Calculated properties

We ran r2SCAN+rVV10 on Ti-site Nb in Ti4Co7Ge6 (space group Im-3m, #229) (1 in every 8 substituted) and found that its density of states within about 0.4 eV of the Fermi energy is 0.775 states/eV per atom.
When a neutral Li interstitial defect in ZrSnS3Te (space group P3m1, #156) (24-atom supercell) is calculated with rVV10, the density of states within about 0.4 eV of the Fermi energy is 0.290 states/eV per atom.
We ran PBEsol on I-site S in a sheet of Ca2MnI6 (1 in every 24 substituted) and found that its substitution energy is 0.97 eV.
We ran PBEsol on Pt8Te (space group I4/mmm, #139) and found that its density of states within about 0.4 eV of the Fermi energy is 0.926 states/eV per atom.
We ran r2SCAN on Hf2Nb7C6 (space group P1, #1) (remark: doubtful: it includes the strain energy of another functional's geometry) and found that its formation energy from the elements is -0.78 eV atom⁻¹.
When the neutral In vacancy in mercury thioindate (HgIn2S4) (space group I41/amd, #141) (28-atom supercell) is calculated with PBEsol+D3(BJ) (remark: doubtful: the moment doesn't fit the electron count, so bands are partly filled on this k-mesh), the total spin moment per cell is 1.3 μB and the maximum spin magnetic moment on a single atom is 0.138 μB.
When Cd4ZnHgS6 (space group Cm) is calculated with vdW-DF3-opt2, the atomic volume is 24.5 Å³/atom.
When a 2D sheet of thallous oxide (Tl2O) (space group R-3m, #166) (number of layers: 1) is calculated with rev-vdW-DF2, the harmonic average of the effective mass of holes over crystal directions is 0.231 m_0.
When Zn-site Al in Ca3ZnO (space group R-3m, #166) (1 in every 7 substituted) is calculated with HISS, the density of states within about 0.4 eV of the Fermi energy is 0.365 states/eV per atom.
When a (10-11) film of RhPt (about 9 Å thick ({533} on the underlying cubic axes), with Ag for the outermost Pt) is calculated with LDA, the density of states within about 0.2 eV of the Fermi energy is 1.619 states/eV per atom.
When In-site Si in ordered YSc0.5In0.5N2 (space group R3m, #160) (1 in every 4 substituted) is calculated with r2SCAN, the lattice constant a is 3.344 Å, the lattice constant c is 32.66 Å and the ΔV/V (per-atom volumes) is -0.440 %.
We ran PBEsol on O-site S in LaAlB2O6 (space group R-3, #148) (x_S = 16.7%) and found that its calculated largest eigenvalue gap in the neighborhood of the Fermi level is 3.634 eV and its calculated HOMO-LUMO energy gap ΔEHL is 3.634 eV.
When Fe13Co2Pt (space group P4/mmm, #123) is calculated with LDA, the density of states within about 0.4 eV of the Fermi energy is 0.925 states/eV per atom, the near-EF spin polarization is -4.86 % and the maximum spin magnetic moment on a single atom is 2.539 μB.
When the (10-10) CsK2At3 surface (space group P-3m1, #164) (18.1 Å thick film) is calculated with HSE06, the electron affinity χ is 2.02 eV.
When the (10-11) surface of lanthanum yttriate (LaYO3) (space group P6/mmm, #191) (12.1 Å thick film) is calculated with HSE06, the electron affinity χ is 1.23 eV.
When the (010) surface of MgMnBi2S4Br2 (space group C2/m) (7.8 Å film) is calculated with HISS (remark: not the ground state; doubtful: it includes the strain energy of another functional's geometry), the surface energy γ is 0.38 J m⁻².
We ran DD-r2SCANH on Hf-site In in HfV2MoO10 (space group Pmn21, #31) (1 in every 4 substituted) and found that its calculated HOMO-LUMO energy gap ΔEHL is 2.826 eV, its total spin moment per cell is 1 μB and its maximum spin magnetic moment on a single atom is 0.545 μB.
We ran HSE06 on ordered Rb2MgI0.5Cl0.5Br3 (space group C2/m, #12) and found that its mean separation ⟨d⟩ between chlorine and its 2 closest neighbors is 2.525 Å and its mean separation ⟨d⟩ between iodine and its 2 closest neighbors is 2.921 Å.
When HfCoSi (space group Pnma, #62) is calculated with HSE06, the density of states within about 0.4 eV of the Fermi energy is 0.493 states/eV per atom.
We ran mBEEF on a neutral H interstitial in ZrNbAlC (space group P-6m2) (32-atom cell, from the pure elements) (remark: doubtful: it includes the strain energy of another functional's geometry) and found that its defect formation enthalpy ΔHf is -0.10 eV.
When a neutral B vacancy (next to 3 As and 1 Sb) in B6P2AsSb3 (space group P3m1) (48-atom cell, from the pure elements) is calculated with optB86b-vdW (remark: doubtful: it includes the strain energy of another functional's geometry), the defect formation enthalpy ΔHf is 1.34 eV.
We ran r2SCAN on indium(II) sulfide (InS) (space group Pnnm, #58) and found that its lattice constant a is 4.707 Å, its cell parameter along the b axis is 10.66 Å and its lattice constant c is 3.963 Å. In the lab, InS (Pnnm) shows a = 4.443, b = 10.642, c = 3.94 Å (diffraction, on the paper's own axes).
When K2Mg2AsBi (space group P4mm, #99) is calculated with PBEsol, the Voigt–Reuss–Hill shear modulus is 16.15 GPa, the Hill Young's modulus EH is 39.70 GPa, the single-crystal elastic constant C11 is 58.06 GPa, the single-crystal elastic constant C12 is 7.59 GPa, the single-crystal elastic constant C13 is 13.59 GPa and the single-crystal elastic constant C33 is 36.85 GPa.
We ran PBEsol on the (11-20) surface of Ba2SrSb2 (space group P-3m1) (8.6 Å film) and found that its surface energy γ is 0.47 J m⁻².